Calculated properties

| crystal | space group | system | method | result | measured |
|---|---|---|---|---|---|
| Ta2Te3 | R-3m, no. 166 | - | r2SCAN+rVV10 | volume per atom 24.6 Å^3/atom | Ta2Te3 (C2/m): volume = 25.83 Å³/atom (diffraction) |
| ScTi8O6 | P2/m | interstitial He | DFT (r2SCAN) | single-atom helium binding energy in the host -0.72 eV; volume occupied by a single inserted He atom 2.6 Å³; M_tot(host cell + one He atom) − M_tot(host cell) 0.00 Bohr magnetons | - |